Calculations on GdYO3 (space group P3m1) with DFT (LDA) yield a V/N of 13.2 Å^3/atom.

With revPBE, we obtain for YZnSn (space group Imma, No. 74) (constrained to the YZnPb lattice) a density of electronic states g(E) within roughly 0.2 eV on either side of the Fermi level of 0.721 states/eV per atom.

Calculations on Cu₅Pt₃ (space group P6̄m2, No. 187) with DFT (PBEsol) yield an E_form of 0.10 eV atom⁻¹.

With DFT (PBEsol), we obtain for GeSi5 (space group Cm) (+1.2% biaxial strain in the (001) plane) a V/N of 22.3 Å^3/atom.

Calculations on Cd₂SeTe (space group P3m1, No. 156) ((0001) in-plane biaxial strain of +3%) with DFT (PBE) yield an E_strained − E_unstrained of 11.93 meV atom⁻¹ and a mean in-plane stress (negative in compression) of 1.954 GPa.

Calculations on In₂AlAsSb₂ (space group P3m1, No. 156) (P = 2 GPa) with DFT (PBEsol) yield a relative volume variation of -3.616 %.

With PBE+U, we obtain for Cr2Sn2O7 (space group I41/amd) a lattice parameter a of 7.153 angstrom and a c-axis length of 10.12 angstrom.

Calculations on In3GaP4 (space group P-43m) (-2% uniaxial strain along [111]) with DFT (PBEsol) yield an E_strained − E_unstrained of 3.572 meV atom⁻¹ and a longitudinal stress in uniaxial tension (+) or compression (−) of -2.340 GPa.

With DFT (r2SCAN), we obtain for MgZn4O5 (space group R3m) (at 20 GPa) a calculated minimum vertical band gap of 1.622 eV. As measured, Zn0.8Mg0.2O (alloy, Fm-3m) has a smallest direct gap of 4.73 eV (film, abstract says band gap).

Calculations on NbCo₂ (space group Fd3̄m, No. 227) ((111) in-plane biaxial strain of -0.5%) with DFT (PBEsol) yield a lattice parameter a of 6.622 angstrom, a density of 9.643 g/cm^3, an average nearest-neighbor distance of 2.471 angstrom, a shortest Co nearest-neighbour distance of 2.334 angstrom, a d_max from Co to its first coordination shell of 2.348 angstrom and a (111) out-of-plane strain of 0.357 %. As measured, unstrained NbCo2 (C15, Fd-3m) has a = 6.76 Å.

With DFT (r2SCAN), we obtain for Si₈C₃Ge₅ (space group Pm, No. 6) a V/N of 17.2 Å^3/atom.

Calculations on Ti₂N₂ClBr (space group Pmm2, No. 25) with DFT (LDA) yield a V/N of 16.5 Å^3/atom.

With SCAN, we obtain for Sn₃Ge₅ (space group P4̄3m, No. 215) (remark: doubtful: it includes the strain energy of another functional's geometry) an E_form of 0.06 eV atom⁻¹.

With DFT (PBE), we obtain for YScAl₂O₆ (space group P2₁/c, No. 14) a V/N of 11.5 Å^3/atom.

Calculations on matlockite-type SrFCl (space group P4/nmm) (-2.4% biaxial strain in the (001) plane) with DFT (PBEsol) yield a static εr of 7.9. As measured, unstrained SrFCl (P4/nmm) has a static permittivity of 8.2 (in the basal plane).

With r2SCAN+D3(BJ), we obtain for Ga₃PAs₂ (space group P3m1, No. 156) a calculated minimum vertical band gap of 0.963 eV.

With DFT (PBEsol), we obtain for MnFe₂Ni₃ (space group P4/mmm, No. 123) ((001) biaxial strain, ε∥ = +1%, ε⊥ = 0) a calculated band gap of 0.00 eV.

With HSE06@PBE, we obtain for cadmium gallate spinel (-2% uniaxial deformation along [110]) a calculated minimum vertical band gap of 3.049 eV. As measured, unstrained CdGa2O4 (Fd-3m) has a band gap of 3.5 eV (powder, diffuse reflectance).

With DFT (PBEsol), we obtain for aluminum niobate (space group Imm2, No. 44) ((001) in-plane biaxial strain of +3%) an E_strained − E_unstrained of 10.08 meV atom⁻¹ and a mean in-plane stress (negative in compression) of 3.270 GPa.

With r2SCAN+D4, we obtain for copper metasilicate (space group Pmn2₁, No. 31) (P = 2 GPa) a calculated band gap of 0.00 eV. Experimentally, CuSiO3 (dehydrated dioptase, R-3) at ambient pressure has a band gap of 3.52 eV (powder, 300 K, UV-VIS reflectance).

With PET-OMAD-S (machine-learned potential), we obtain for ScAlN₂ (space group P3m1, No. 156) ((0001) in-plane biaxial strain of -3%) a V/N of 11.9 Å^3/atom.

With DFT (PBEsol), we obtain for ZrCu (space group P4/nmm, No. 129) a V/N of 16.9 Å^3/atom.

With DFT (LDA), we obtain for SnGeO₂ (space group Cmc2₁, No. 36) (P = 2 GPa) a V/N of 14.6 Å^3/atom.

Calculations on β-titanium with DFT (PBEsol) yield a density of electronic states g(E) within roughly 0.2 eV on either side of the Fermi level of 2.154 states/eV per atom and a mean magnitude of the group velocity on the Fermi surface of 3.089 10⁵ m/s.

Calculations on Pb₂GaNbO₆ (space group Amm2, No. 38) with DFT (LDA) yield a calculated band gap of 1.82 eV.

With MACE-MPA-0 (machine-learned potential), we obtain for LiNi2Sn (space group Fm-3m) a V/N of 13.5 Å^3/atom. In experiments on it, the volume is 13.25 Å³/atom (diffraction).

Calculations on cubic gallium nitride with PET-OMAD-S (machine-learned potential) yield a V/N of 11.4 Å^3/atom. In experiments on GaN (P63mc), the volume is 11.52 Å³/atom (diffraction).

Calculations on InGeSbTe4 (space group I-4m2) with DFT (LDA) yield a V/N of 29.8 Å^3/atom.

With DFT (PBE), we obtain for Zn₂HfSnN₄ (space group Pc, No. 7) (+0.75% uniaxial deformation along [010]) a d_max from N to its first coordination shell of 2.105 angstrom and a strain averaged over the two transverse directions of -0.232 %.

With DFT (PBE), we obtain for Sc5Ga2N7 (space group C2/m) a directionally averaged hole effective mass (harmonic mean) of 0.425 m₀.

With DFT (PBEsol), we obtain for 39R-SiC (space group R3m) (+4.5% biaxial strain in the (0001) plane) a directionally averaged hole effective mass (harmonic mean) of 0.513 m₀, an E_strained − E_unstrained of 70.12 meV atom⁻¹ and a mean in-plane stress (negative in compression) of 22.11 GPa. Measurements on SiC (6H, P63mc) find a hole mass of 1 m_e (p-type, Hall measurements).

Calculations on InBSb2 (space group P3m1) (+0.8% biaxial strain in the (11-20) plane) with DFT (PBEsol) yield a V/N of 25.5 Å^3/atom.